## ThCo2B6 [Immm]
DFT (r2SCAN) results
bulk modulus K: 242 GPa

## cubic LiPt2Cd [Fm-3m, #225]
DFT (r2SCAN) results
calculated energy band gap: 0.0 eV

## hexagonal Pd2SbPo [P-6m2, #187]
DFT (r2SCAN) results
spectral width of the hyperbolic region: 0.00 eV
CIELAB chroma C*ab: 3
CIELAB L*: 86
color coordinate a*: 2
CIE b*: 3
lowest plasma energy ħω_p over all polarisations: 5.98 eV

## wolframite-type ZnWO4
hybrid DFT (HSE06) results
calculated energy band gap: 4.4 eV

## rhombohedral Ho3Mg2P4 [R-3m, #166]
DFT (r2SCAN) results
remark: 4f moments left out
magnetization M: 0.0 Bohr magnetons per atom

## cubic LiPdBi [F-43m, #216]
DFT (r2SCAN) results
spectral width of the hyperbolic region: 0.00 eV
CIELAB chroma C*ab: 39
CIELAB L*: 89
color coordinate a*: -3
CIE b*: 39
lowest plasma energy ħω_p over all polarisations: 6.76 eV

## rhombohedral RbSc4Se5 [R3m, #160]
r²SCAN+rVV10 results
magnetization M: 0.0 Bohr magnetons per atom

## hexagonal LuMoC2 [P63/mmc, #194]
DFT (r2SCAN) results
magnetization M: 0.0 Bohr magnetons per atom

## tetragonal MgIrGa2 [P42/mnm, #136]
DFT-PBE results
density: 7.94 g/cm^3
E_compound − E_competing phases: -47 meV per atom
energy of cohesion: 3.96 eV/atom
N(EF): 0.27 per eV per atom

## LaAgO2 [I41/amd]
DFT (r2SCAN) results
electron effective mass for density of states calculations: 0.36 mₑ
lightest principal electron mass: 0.36 mₑ
largest principal value of the conduction-band effective mass tensor: 0.38 mₑ
energy separation to the next conduction band at the CBM: 3.18 eV
hole density-of-states effective mass: 6.61 mₑ
smallest principal effective mass of holes: 1.65 mₑ

## cubic Rh2ZrGa [Fm-3m, #225]
DFT (r2SCAN) results
volume: 16 A^3/atom

## RbClF4 [I4/mcm]
r²SCAN+rVV10 results
calculated energy band gap: 4.0 eV

## tetragonal Cs2TiNiH6 [P4/mmm, #123]
r²SCAN+rVV10 results
heat of formation: -0.1 eV/atom

## tetragonal Li3Pt2Bi2 [P-4m2, #115], pH: 7
a Pourbaix diagram (r²SCAN+rVV10, with tabulated energies of ions and oxides) results
Gibbs free energy relative to the stable Pourbaix phases at 1.23 V and pH 7: 2.46 eV/atom
atomic fraction lost to dissolution or gas evolution at pH 7 and 1.23 V (excluding O and H): 43 %
volume of oxygen-bearing solid decomposition products relative to the original volume at 1.23 V and pH 7: 1.1

## monoclinic K2CN2 [C2/m, #12]
r²SCAN+rVV10 results
volume: 18 A^3/atom

## NbVO5 [Cmcm]
r²SCAN+rVV10, averaged at 300 K results
avg. mh*: 4.72 mₑ